SnGe2SiSe7S (P1)
functional: r2SCAN meta-GGA
formation enthalpy: -0.40 eV atom⁻¹

Sc3Sb2Te (P6_3/mmc)
functional: r2SCAN meta-GGA
lattice parameter along the a axis: 4.168 Å
unit-cell parameter c: 20.36 Å

gamma-Ti3O5
functional: DFT-LDA
N(E) within ~0.4 eV of EF: 0.716 states/eV per atom

Ti3Ru2Sn3(10-10) slab (P-62m), film 6.3 angstroms in thickness
functional: GGA-PBEsol
E_surf: 1.89 J/m^2

Na3TeF (Pm-3m)
functional: HSE06 hybrid DFT
atomic volume: 20.6 Å3/atom

CaPt2GaSi(100) slab (P4/nmm), film 4.1 angstroms in thickness
functional: r2SCAN meta-GGA
E_vac − EF: 3.78 eV

Nb3Al8 (C2/m)
functional: r2SCAN meta-GGA
lattice parameter along the a axis: 9.456 Å
unit cell dimension b: 3.814 Å
unit-cell parameter c: 9.968 Å
density ρ: 4.689 g/cm^3
average nearest-neighbor distance: 2.709 Å
angle between the a and c axes of the conventional cell: 103.0 deg

Ba2SrIn (P4mm), neutral vacant Sr site (VSr), cell size N_atoms = 32
functional: r2SCAN meta-GGA
mean outward relaxation of the nearest neighbours around the defect: -0.020 Å
max. displacement of host atoms: 0.524 Å

Ag5Al (P4/mmm), neutral Al interstitial, 24-atom cell
functional: r2SCAN meta-GGA
N(E) within ~0.4 eV of EF: 0.231 states/eV per atom

Ta3W3C2N4 (P3m1), O at the N position (ON) (site 3 of 4), 1 in every 16 substituted
functional: HSE12s
N(E) within ~0.4 eV of EF: 0.190 states/eV per atom

V6RhCu (Pm-3), Fe at the Rh position (Fe_Rh), 1 in every 4 substituted
functional: GGA-PBEsol
N(E) within ~0.4 eV of EF: 1.029 states/eV per atom

ZrRuPdGa (I-4m2)
functional: r2SCAN+SOC
N(E) within ~0.4 eV of EF: 0.321 states/eV per atom

Cu3In2GaSe6 (C2), Mn at the Cu position (MnCu) (site 2 of 4), 1 in every 6 substituted
functional: rMS-RPBEl
remark: doubtful: the moment doesn't fit the electron count, so bands are partly filled on this k-mesh
computed energy gap between occupied and unoccupied states: 0.000 eV

AuBe5-type HfNi5
functional: PET-OMat-S (machine-learned potential)
polycrystalline P-wave velocity: 5.425 km s⁻¹
aggregate shear-wave velocity VS: 2.914 km s⁻¹
Debye characteristic temperature from elastic data: 419.9 K

Zr8C3N4 (C2/m), neutral N interstitial, 30-atom cell
functional: HSE06 hybrid DFT
N(E) within ~0.4 eV of EF: 0.234 states/eV per atom

BiSbSTe2 (P1), neutral Sb vacancy (6-fold site), 30-atom cell, from the pure elements
functional: r2SCAN+D4
remark: doubtful: it includes the strain energy of another functional's geometry
E_form: 2.07 eV

Ca2PtAu (Fm-3m)
functional: HISS
N(E) within ~0.4 eV of EF: 0.368 states/eV per atom

Ni2GeO4 (Fd-3m), P at the Ge position (PGe), 1 in every 8 substituted
functional: DD-RSH-CAM
remark: doubtful: the moment doesn't fit the electron count, so bands are partly filled on this k-mesh
computed largest spacing between adjacent energy levels near the Fermi level: 4.169 eV
computed energy gap between occupied and unoccupied states: 0.000 eV
total spin magnetic moment of the cell: 32 μB
largest single-site spin moment (m_max): 1.837 μB

Cs2Mn3Te4 (Ibam)
functional: r2SCAN meta-GGA
remark: not the ground state
lattice parameter along the a axis: 6.631 Å
unit cell dimension b: 13.02 Å
unit-cell parameter c: 15.57 Å
expt.: a = 6.454, b = 12.752, c = 15.387 Å (108 K, diffraction, on the paper's own axes)

KBaVF6 (P3m1), neutral F vacancy (site 2 of 2), 27-atom cell
functional: PBE0
remark: doubtful
computed largest spacing between adjacent energy levels near the Fermi level: 3.138 eV

CaS2O6, Sc at the Ca position (ScCa) in a sheet, 1 in every 4 substituted
functional: GGA-PBEsol
ionisation energy: 2.83 eV

γ-InSe (R3m), Hf at the In position (HfIn) (site 2 of 2), 1 in every 14 substituted
functional: r2SCAN+D3(BJ)
lattice parameter along the a axis: 4.059 Å
unit-cell parameter c: 24.55 Å
average of the 4 shortest interatomic distances from the doping site: 2.619 Å
ΔV_atom/V_atom: -1.235 %

RhCo3Pt2(10-10) slab (P-3m1), film 4.6 angstroms in thickness
functional: SOGGA
remark: doubtful: it includes the strain energy of another functional's geometry
E_surf: 2.52 J/m^2

SrRu2O6(11-20) slab (P-31m), film 10.5 angstroms in thickness
functional: HSE06 hybrid DFT
remark: doubtful: the k-points may have missed a band edge, or a crossing of bands
ionisation energy: 5.46 eV

Cu2Ni4Pd (Cm)
functional: GGA-PBEsol
magnetic moment per atom: 0.31 μB per atom

La3PbC (R-3m), Bi at the Pb position (BiPb), 1 in every 7 substituted
functional: r2SCAN meta-GGA
N(E) within ~0.4 eV of EF: 0.556 states/eV per atom

hcp Ba(10-10) slab, film 11.3 angstroms in thickness
functional: GGA-PBEsol
average nearest-neighbor distance: 4.243 Å
extent of the slab's atomic coordinates along the surface normal: 8.411 Å
minimum nearest-neighbour distance: 4.221 Å

Ti8Al(001) slab (I4/mmm), film 5.9 angstroms in thickness
functional: GGA-PBEsol
E_surf: 1.91 J/m^2

CuInS2(100) slab (Pnma), film 6.4 angstroms in thickness
functional: GGA-PBEsol
computed band gap: 1.26 eV
expt.: bulk CuInS2 (chalcopyrite, I-42d): band gap = 1.43 eV

InGa4As5 (Cm), Ge at the As position (GeAs) (site 4 of 5), 1 in every 15 substituted
functional: r2SCAN meta-GGA
computed largest spacing between adjacent energy levels near the Fermi level: 0.668 eV
computed energy gap between occupied and unoccupied states: 0.000 eV
expt.: Ga0.8In0.2As (alloy, F-43m): band gap = 1.13 eV (film, 300 K, direct; epitaxial single crystal on (100) GaAs, n = 1e17-1e18 cm-3, electroreflectance)

Mg3CdZn3O7 (Cm), neutral vacant Mg site (VMg) (site 3 of 3), cell size N_atoms = 28
functional: HSE06 hybrid DFT
computed largest spacing between adjacent energy levels near the Fermi level: 0.965 eV
computed energy gap between occupied and unoccupied states: 0.367 eV
total spin magnetic moment of the cell: 2 μB
largest single-site spin moment (m_max): 0.495 μB

TmH3 (P6_3/mmc)
functional: GGA-PBEsol
atomic volume: 8.8 Å3/atom